Computed values

At the r²SCAN level, RuInO3 [C2/c] shows a crystal density of 7.29 g/cc, a decomposition energy ΔE_d (compound minus competing phases) of 180 meV/atom and a cohesive energy (E_coh) of 4.73 eV atom⁻¹. At the r2SCAN+U+rVV10 level, LiV2OF7 [C2/m] shows a maximum atomic magnetic moment μ_max of 0.72 μ_B, a spontaneous magnetization of 0.00 T and an E(lowest non-FM order) − E(FM) of -63 meV per magnetic atom. According to r2SCAN+rVV10, Al2CuSbO6 [P-1] has an enthalpy of formation of -2.29 eV atom⁻¹. At the r2SCAN+rVV10 level, Tl2TeO6 [Pbcn] shows a bulk elastic modulus of 145 GPa. At the r2SCAN+rVV10 level, Cr(NH3)4O(OH)·2H2O [Cm] shows a maximum atomic magnetic moment μ_max of 2.23 μ_B, a spontaneous magnetization of 0.00 T and an E(lowest non-FM order) − E(FM) of -145 meV per magnetic atom. At the DD-r2SCANH with spin-orbit coupling level, InAuZn2O4 [R-3m] shows a calculated E_gap of 1.58 eV. According to r2SCAN with spin-orbit coupling, As2TeSe2 [R-3m] has a signed inversion gap at the r2SCAN level (positive if normal, negative if inverted) of -1.10 eV. At the PBEsol+DMFT at 600 K with a fixed double counting, paramagnetic level, ZnCo2Fe2Nb2Ti [P-4m2] (double counting: fixed, bands: pbesol, kelvin: 600) shows an energy gap from paramagnetic DMFT of 0.0 eV, a DMFT quasiparticle mass enhancement m*/m_b of 1.72, a Sommerfeld constant per formula unit calculated within DMFT of 41.8 mJ/(mol K²), a largest screened local moment along one axis from paramagnetic DMFT of 0.49 μ_B and a largest single-axis instantaneous local moment from dynamical mean-field theory of 1.78 μ_B. As measured, Fe3Ge (Fm-3m) has a saturation moment per atom of 1.323 μB (saturation magnetisation). As measured, Fe3Ge (Pm-3m) has an ordered moment of 2.2 μB (for Fe, by magnetisation measurements). At the r²SCAN level, Fe3Ge [Fm-3m] shows a maximum atomic magnetic moment μ_max of 2.71 μ_B, a spontaneous magnetization of 1.76 T, a modulus of the electron spin polarization P(E_F) of 47 % and an E(lowest non-FM order) − E(FM) of 96 meV per magnetic atom. According to HSE06, GaIn2CoO6 [Amm2] has a calculated E_gap of 2.58 eV. According to r2SCAN+U+rVV10, CrWF7 [C2221] has a crystal density of 5.69 g/cc and a decomposition energy ΔE_d (compound minus competing phases) of 41 meV/atom. According to r2SCAN+rVV10, HfGaSbO6 [P21] has a V/N of 11.1 Å^3/atom. At the r2SCAN+rVV10 level, TiGeO3 [R-3] shows a calculated E_gap of 1.23 eV. At the r²SCAN level, Y2Sr3Si3 [P21/c] (remark: the magnetic order is undecided) shows a total magnetic moment per atom of 0.01 μB/atom. At the r2SCAN+U level, Ti2Fe3Li5O10 [P1] shows a calculated E_gap of 1.33 eV. Experimentally, the (111) surface of BaF2 (Fm-3m) has a surface energy of 0.28 J/m² ((111) face, cleavage). According to r²SCAN, the (111) surface plane of frankdicksonite (barium fluoride) has a γ_surf of 0.35 J m⁻². At the r²SCAN level, SnCo3Si [Pnma] shows a maximum atomic magnetic moment μ_max of 1.37 μ_B, a spontaneous magnetization of 0.00 T, a modulus of the electron spin polarization P(E_F) of 0.00 % and an E(lowest non-FM order) − E(FM) of -22 meV per magnetic atom. According to r²SCAN, Hf2I3Br3 [P-62m] has a modulus of rigidity (G) of 5 GPa and a Young's modulus of 11 GPa. According to r²SCAN, Ga2Fe4O9 [P-3c1] has an enthalpy of formation of -1.79 eV atom⁻¹. According to PBEsol+DMFT at 600 K with a fixed double counting, V2Ru3O10 [P42/mnm] (double counting: fixed, bands: pbesol, kelvin: 600) has a spectral weight on magnetic ions normalised to the total at the poorer edge of the DMFT energy gap, assigned 0 if there is no gap or a broad band sets it of 0.00 %. In experiments on Be2C (Fm-3m), the Young's modulus is 343 GPa (cubic, 293 K). According to r²SCAN, antifluorite beryllium carbide has a modulus of rigidity (G) of 243 GPa and a Young's modulus of 524 GPa. At the r²SCAN level, HgSeS3 [P31] shows a gravimetric O2 uptake in the first step of 29.8 %. At the r2SCAN+rVV10 level, palladium monocarbide [P-3] shows a V/N of 11.9 Å^3/atom. At the r2SCAN+U level, V2LaBaO6 [P42/mmc] shows a crystal density of 6.49 g/cc and a decomposition energy ΔE_d (compound minus competing phases) of 17 meV/atom.